When monoclinic ZrHf3CN3 (No. 6) (+0.8% uniaxial deformation along [100]) is calculated with PBEsol, the lattice constant a is 5.471 Å, the lattice constant b is 3.152 Å, the lattice constant c is 5.449 Å, the density is 12.03 g/cm³, the mean distance to the nearest neighbour is 2.261 Å and the shortest distance from C to its first shell of neighbours is 2.253 Å. When α-Ga2O3 (No. 167) (+0.8% (0001) biaxial strain) is calculated with PBEsol, the lattice constant a is 5.046 Å, the lattice constant c is 13.38 Å, the density is 6.331 g/cm³, the mean distance to the nearest neighbour is 1.940 Å, the shortest distance from O to its first shell of neighbours is 1.940 Å and the longest distance from O to its first shell of neighbours is 2.088 Å. In experiments on unstrained Ga2O3 (R-3c), a = 4.982, c = 13.433 Å (powder). In experiments on unstrained Ga2O3 (α, R-3c), the density is 6.44 g/cm³ (X-ray density). When hexagonal MoTaSe2Te2 (No. 187) (+1.2% uniaxial deformation along [1-100]) is calculated with rev-vdW-DF2, the lattice constant a is 3.514 Å, the lattice constant c is 13.40 Å, the density is 8.056 g/cm³, the mean distance to the nearest neighbour is 2.669 Å, the shortest distance from Mo to its first shell of neighbours is 2.724 Å and the longest distance from Mo to its first shell of neighbours is 2.732 Å. When rhombohedral Hf5CN4 (No. 166) (-0.8% (0001) biaxial strain) is calculated with PBE, the lattice constant a is 3.199 Å, the lattice constant c is 39.71 Å, the density is 13.60 g/cm³, the mean distance to the nearest neighbour is 2.260 Å, the shortest distance from Hf to its first shell of neighbours is 2.255 Å and the longest distance from Hf to its first shell of neighbours is 2.312 Å. When tetragonal CuO (No. 131) (+1.5% uniaxial deformation along [001]) is calculated with PBE, the lattice constant a is 2.934 Å, the lattice constant c is 5.238 Å, the density is 5.861 g/cm³, the mean distance to the nearest neighbour is 1.966 Å, the shortest distance from Cu to its first shell of neighbours is 1.966 Å and the longest distance from Cu to its first shell of neighbours is 1.966 Å. Measurements on unstrained CuO (C2/c) find a density of 6.4 g/cm³ (293 to 298 K). When monoclinic GeCSe4 (No. 9) is calculated with PBE, the lattice constant a is 13.13 Å, the lattice constant b is 9.079 Å, the lattice constant c is 5.859 Å, the density is 4.047 g/cm³, the mean distance to the nearest neighbour is 2.124 Å and the β of the conventional cell is 109.7 °. When orthorhombic Al16Fe7Ti6 (No. 71) is calculated with PBE, the lattice constant a is 8.359 Å, the lattice constant b is 8.368 Å and the lattice constant c is 11.85 Å. When NbSnS4 (P2/m) (-0.75% uniaxial strain along [010]) is calculated with PBE+D3(BJ), the lattice constant a is 5.594 Å, the lattice constant b is 3.471 Å, the lattice constant c is 6.456 Å, the density is 4.502 g/cm³, the mean distance to the nearest neighbour is 2.491 Å and the shortest distance from S to its first shell of neighbours is 2.470 Å. When trigonal CrTiN2 (No. 164) (+0.5% (0001) biaxial strain) is calculated with PBEsol, the lattice constant a is 2.970 Å, the lattice constant c is 14.05 Å, the density is 5.937 g/cm³, the mean distance to the nearest neighbour is 2.063 Å, the shortest distance from Ti to its first shell of neighbours is 2.086 Å and the longest distance from Ti to its first shell of neighbours is 2.107 Å. We ran PBEsol on cubic CeBaNaSbO6 (No. 216) (-1.5% uniaxial deformation along [111]) and found that its lattice constant a is 8.380 Å, its density is 5.850 g/cm³ and its mean transverse strain is 0.561 %. We ran PBEsol on trigonal Sn2GeTe3 (No. 164) (+1% (0001) biaxial strain) and found that its lattice constant a is 4.365 Å, its lattice constant c is 10.74 Å, its density is 6.494 g/cm³, its mean distance to the nearest neighbour is 3.067 Å, its shortest distance from Te to its first shell of neighbours is 2.994 Å and its longest distance from Te to its first shell of neighbours is 3.144 Å. When MoTe4Br (P-1) (at 1 GPa) is calculated with r2SCAN+D3(BJ), the lattice constant a is 6.811 Å, the lattice constant b is 7.731 Å, the lattice constant c is 7.758 Å, the density is 6.499 g/cm³, the mean distance to the nearest neighbour is 2.752 Å and the shortest distance from Br to its first shell of neighbours is 2.947 Å. When tetragonal SnTiBa2O6 (No. 123) (+1.5% (001) biaxial strain) is calculated with PBE, the lattice constant a is 4.181 Å, the lattice constant c is 8.118 Å, the density is 6.286 g/cm³, the mean distance to the nearest neighbour is 2.204 Å, the shortest distance from Ba to its first shell of neighbours is 2.869 Å and the longest distance from Ba to its first shell of neighbours is 2.959 Å. We ran PBE on orthorhombic TiGeO4 (No. 65) and found that its lattice constant a is 6.478 Å, its lattice constant b is 6.505 Å, its lattice constant c is 2.920 Å, its density is 4.980 g/cm³, its mean distance to the nearest neighbour is 1.930 Å and its shortest distance from Ti to its first shell of neighbours is 1.945 Å. We ran PBE+U on trigonal CoAgMgF6 (No. 163) and found that its lattice constant a is 5.399 Å and its lattice constant c is 8.973 Å. We ran LDA on orthorhombic NiFeB2 (No. 31) (+1% (001) biaxial strain) and found that its lattice constant a is 3.084 Å, its lattice constant b is 5.103 Å, its lattice constant c is 3.872 Å, its density is 7.423 g/cm³, its mean distance to the nearest neighbour is 1.947 Å and its shortest distance from B to its first shell of neighbours is 1.850 Å.